Simulation summary

- Fe2CoPd (space group P4/mmm), -3.6% equibiaxial strain in (001): DFT-PBE (remark: doubtful) energy difference ΔE with respect to the unstrained lattice 18.65 meV atom⁻¹
- SnMoSe3Te, atomically thin sheet: DFT-PBEsol (remark: doubtful) electron work function 5.25 eV
- TaWS2Se2 (space group P-6m2), +1.6% [11-20] uniaxial strain, lateral dimensions fixed: DFT (LDA) calculated band gap E_g 0.00 eV
- InGa3TeSe3 (space group P3m1), +0.75% equibiaxial strain in (0001): r2SCAN+rVV10 lowest zone-center optical phonon frequency (negative if imaginary) 17.84 cm-1
- B2 AgLa: DFT-PBEsol density of states N(E) averaged over approximately E_F ± 0.2 eV 1.056 states/eV per atom, ⟨v_F⟩ 4.815 10⁵ m/s, ħω_p (directional average) 5.428 eV, direction-averaged ρλ 9.655 10⁻¹⁶ Ω m²
- tetragonal potassium hexabromostannate(IV), uniaxial [100] strain of +2%: DFT-PBE energy difference ΔE with respect to the unstrained lattice 0.343 meV atom⁻¹, longitudinal stress in uniaxial tension (+) or compression (−) 0.171 GPa
- tetragonal PbTiO3 (space group P4mm): DFT (LDA) average volume per atom 12.1 Å³ per atom [measured: volume 12.63 Å³/atom (diffraction)]
- Ta2WMo2 (space group C2/m), +1.5% biaxial strain in the (001) plane: DFT-PBEsol density of states N(E) averaged over approximately E_F ± 0.2 eV 0.497 states/eV per atom, energy difference ΔE with respect to the unstrained lattice 7.768 meV atom⁻¹, average of the two in-plane principal stresses (tension taken as positive) 5.269 GPa